* ZrNb2Se4Te2 [P3m1]: HISS calculated band gap 0.00 eV
* scandium aluminum nitride Sc2AlN3 [Immm], -1.5% [001] uniaxial strain, lateral dimensions fixed: DFT-r2SCAN calculated band gap 0.88 eV
* silver zinc vanadium oxide AgZnVO4 [I-4]: PBEsol+U calculated band gap 2.23 eV
* Cs2SnCl2I2 [I4/mmm], +1.6% biaxial strain in (100), no Poisson relaxation: DFT-r2SCAN calculated band gap 1.81 eV; vs measured: unstrained Cs2SnCl2I2 (I4/mmm): band gap 2.62 eV
* TeO3 [R-3c]: DFT-HSE06 calculated band gap 2.91 eV; vs measured: band gap 3.1 eV (reanalysis of a published diffuse reflectance spectrum)
* AlB2P2Sb [P3m1]: DFT-PBEsol calculated band gap 0.23 eV
* magnesium aluminum selenide MgAl2Se4 [I-4]: r²SCAN+D3(BJ) calculated band gap 3.40 eV
* magnesium zinc nitride MgZn2N2 [P-3m1], (0001) plane strained biaxially by -1%: sX-LDA calculated band gap 1.21 eV
* Lu2IrNi3 intermetallic [R-3m], at the lattice parameters of Sc2IrNi3: DFT-HSE06 calculated band gap 0.00 eV
* barium tantalum oxide Ba2Ta2O7 [Imma], [001]–[010] shear strain: +1.2%: DFT-PBEsol calculated band gap 3.04 eV
* TiSi3O8 [Cmmm]: PBEsol0 calculated band gap 4.30 eV
* magnesium oxide MgO [R3m], at the lattice parameters of ZnO: DFT-HSE06 calculated band gap 5.25 eV; vs measured: unstrained MgO (Fm-3m): band gap 7.8 eV
* Co4HfGa3 intermetallic [Im-3m]: DFT-HSE06 calculated band gap 0.00 eV
* scandium aluminum niobium oxide ScAlNb2O8 [P2]: DFT-HSE06 calculated band gap 4.72 eV
* Mg3Rh3In intermetallic [R-3m]: DFT-r2SCAN calculated band gap 0.00 eV
* CuAl2-type FeZr2: DFT-HSE06 calculated band gap 0.00 eV; vs measured: band gap 0 eV (a metal, no gap)